First-principles data

Compound & Space group & System & Theory & Remark & Result & experimental value \\
\hline
AgCuPS$_{4}$ & I-4 & -3% biaxial strain in the (001) plane & LDA & - & calculated E$_{gap}$ 0.0 eV & - \\
SnCN$_{2}$ & P6$_{3}$/mmc & - & LDA & - & calculated E$_{gap}$ 0.0 eV & - \\
rock-salt PbTe & Fm-3m & - & PBEsol & - & G$_{VRH}$ 27.13 GPa; E$_{VRH}$ 67.77 GPa; second-order elastic constant C$_{11}$ 125.7 GPa; second-order elastic constant C$_{12}$ 4.74 GPa; second-order elastic constant C$_{44}$ 14.79 GPa; polycrystalline Poisson's ratio ν (Hill average) 0.249 & shear modulus 23.1 GPa, Young's modulus 56.9 GPa, C11 125.8 GPa (10 K, measured by Houston et al.), C12 8 GPa (cubic), C44 13.43 GPa (single crystal, 303.2 K), Poisson's ratio 0.26 \\
stannite Cu2HgGeS4 & I-42m & -1.5% uniaxial strain along [110] & PBE0 & - & calculated E$_{gap}$ 1.9 eV & unstrained Cu2HgGeS4 (high-temperature orthorhombic, Pmn21): band gap 1.6 eV \\
Sc3Ga & I4/mmm & - & PBEsol & - & lowest optical phonon frequency at Γ (imaginary shown as negative) 68.06 cm⁻¹ & - \\
MgPb$_{2}$S$_{3}$ & Immm & - & r2SCAN & - & ΔE$_{f}$ -1.0 eV atom⁻¹ & - \\
CuAgCdGeS2Te2 & C2 & on the lattice of CuAgCdSiS2Te2 & PET-OMat-S (machine-learned potential) & without LO-TO splitting & maximum zone-center phonon frequency (no LO-TO splitting) 311 cm⁻¹ & - \\
Mg$_{2}$CdZnTe$_{4}$ & P-4m2 & - & SevenNet-0 (machine-learned potential) & - & volume 34 Å³/atom & - \\
CuSnBi & P6$_{3}$mc & - & PET-OMAD-S (machine-learned potential) & - & lowest optical phonon frequency at Γ (imaginary shown as negative) 35.12 cm⁻¹ & - \\
ZrTiMo$_{2}$N$_{2}$ & Pm & - & r2SCAN & - & volume 13 Å³/atom & - \\
WRh$_{2}$ & Immm & - & PET-OMat-S (machine-learned potential) & - & bulk modulus B 260 GPa & - \\
CaFe$_{2}$HfO$_{6}$ & R3 & - & PBEsol+SOC & not the ground state & largest single-site spin moment (m$_{max}$) 3.766 μ_B; maximum magnitude of the site-projected orbital moment 0.047 μ_B & - \\
MgCdGe$_{2}$As$_{4}$ & I-4 & at 3 GPa & HSE06 & - & a-axis length 5.896 angstrom; c lattice constant 11.00 angstrom; crystal density 5.051 g/cm³; mean nearest-neighbor separation 2.454 angstrom; shortest As–neighbor distance in the first coordination shell 2.408 angstrom; longest As–neighbour distance in the first coordination sphere 2.616 angstrom & - \\
BaPdZn$_{2}$Si & I4mm & - & rVV10 & - & volume 22 Å³/atom & - \\
TiNi2 & Fd-3m & -1.6% uniaxial strain along [001] & r2SCAN & - & lowest optical phonon frequency at Γ (imaginary shown as negative) -32.80 cm⁻¹ & - \\
CaSnS$_{2}$ & P4/mmm & - & SCAN0 & doubtful & relative energy E$_{rel}$ (reference: P21/m structure) -16.30 meV/atom & - \\
MgAu$_{2}$SnSSe$_{3}$ & Cm & - & BEEF-vdW & - & calculated minimum direct band gap 0.337 eV & - \\
Lu$_{2}$RuNi$_{3}$ & R-3m & - & HSE06 & - & D(E) averaged from about 0.2 eV below to about 0.2 eV above E$_{F}$ 0.691 states/eV per atom; G$_{VRH}$ 41.48 GPa; E$_{VRH}$ 113.6 GPa; second-order elastic constant C$_{11}$ 210.7 GPa; second-order elastic constant C$_{12}$ 116.7 GPa; second-order elastic constant C$_{13}$ 114.5 GPa & - \\
RbBrF$_{6}$ & R-3m & -1.5% biaxial strain in the (10-10) plane & TM & - & half-trace of the in-plane stress tensor (compression negative) -0.870 GPa & - \\
Ca$_{2}$ScTaO$_{6}$ & I4/m & - & PBEsol & - & volume 12 Å³/atom & - \\
Cu2CdPbS2Te2 & Fmm2 & at 2 GPa & r2SCAN & without LO-TO splitting & maximum zone-center phonon frequency (no LO-TO splitting) 270 cm⁻¹ & - \\
Ge$_{7}$S$_{5}$SeTe & R3m & - & PBEsol & - & G$_{VRH}$ 33.39 GPa; E$_{VRH}$ 82.04 GPa; second-order elastic constant C$_{11}$ 121.4 GPa; second-order elastic constant C$_{12}$ 28.79 GPa; second-order elastic constant C$_{13}$ 30.99 GPa & - \\
Hf2ZrRuN4 & P4mm & - & PBEsol & - & lowest optical phonon frequency at Γ (imaginary shown as negative) -202.0 cm⁻¹ & - \\
Co$_{5}$In$_{3}$ & Im-3m & - & WC & - & D(E) averaged from about 0.4 eV below to about 0.4 eV above E$_{F}$ 1.203 states/eV per atom; spin polarization near E$_{F}$ -54.44 %; largest single-site spin moment (m$_{max}$) 1.892 μ_B & - \\